Compound & Space group & System & Theory & Remark & Highest zone-center phonon [cm-1] & experiment \\
\hline
Ga₂BSb₃ & Imm2 & - & optB88-vdW & without LO-TO splitting & 494 & - \\
MgInZr8Cu2 & I4/mmm & - & MACE-MPA-0 (machine-learned potential) & without LO-TO splitting & 246 & - \\
Li₆NO₅I & F4̄3m & - & r²SCAN & without LO-TO splitting & 932 & - \\
InHg₂CuSe₄ & I4̄ & +1% biaxial strain in the (001) plane, other dimensions held & SevenNet-0 (machine-learned potential) & without LO-TO splitting & 183 & - \\
WPd2In & P4/mmm & - & GGA-PBEsol & without LO-TO splitting & 177 & - \\
Ag2CdSnSTe3 & Cm & -3% uniaxial strain along [010] & GGA-PBEsol & without LO-TO splitting & 288 & - \\
Mn₅Si & Cmmm & - & GGA-PBEsol & without LO-TO splitting & 389 & - \\
Hf₂Ge & I4/mcm & -0.5% uniaxial strain along [110] & HSE06 & without LO-TO splitting & 253 & - \\
PdCuSbO & P4/nmm & - & MACE-MPA-0 (machine-learned potential) & without LO-TO splitting & 521 & - \\
Ga₄MgAgLa & P4/mmm & - & GGA-PBEsol & without LO-TO splitting & 233 & - \\
AlInMgTe₄ & I4̄ & -1% uniaxial strain along [100] & r²SCAN & without LO-TO splitting & 320 & - \\
HfZrCoNi & Amm2 & - & SevenNet-0 (machine-learned potential) & without LO-TO splitting & 201 & - \\
C11b AlCr₂ & - & +0.8% biaxial strain in the (110) plane & HISS & without LO-TO splitting & 455 & - \\
Zn₃HfAg₂ & P4/mmm & - & GGA-PBEsol & without LO-TO splitting & 184 & - \\
Ti₃Se₃S₂Te & P1 & - & r²SCAN+rVV10 & without LO-TO splitting & 346 & - \\
zinc blende MnTe & - & on the lattice of MgTe & HSE06 & without LO-TO splitting & 172 & MnTe (F-43m): highest zone-centre phonon = 190 cm⁻¹ (film, 17 K, Raman scattering) \\
rutile PbO₂ & - & - & LDA & without LO-TO splitting & 668 & highest zone-centre phonon = 653 cm⁻¹ (Raman) \\
Pb6SSe5 & C2/m & -0.5% biaxial strain in the (100) plane & GFN1-xTB (tight binding) & without LO-TO splitting & 236 & - \\
4H-SiC & P6₃mc & at 2.5 GPa & GGA-PBEsol & without LO-TO splitting & 921 & SiC (3-layer polytype, F-43m) at ambient pressure: highest zone-centre phonon = 795 cm⁻¹ (Raman) \\
RhPd5 & P4/mmm & -3% biaxial strain in the (100) plane & GGA-PBEsol & without LO-TO splitting & 248 & - \\
wurtzite GaN & P63mc & - & PBEsol+D4 & without LO-TO splitting & 694 & highest zone-centre phonon = 692 cm⁻¹ (300 K, inelastic x-ray scattering) \\
TiNiIrSn & I-4m2 & - & HISS & without LO-TO splitting & 260 & - \\
Zn₂STe & I4̄2d & - & GGA-PBEsol & without LO-TO splitting & 302 & - \\
Zr5Te & Cmmm & at 8 GPa & HSE06 & without LO-TO splitting & 214 & - \\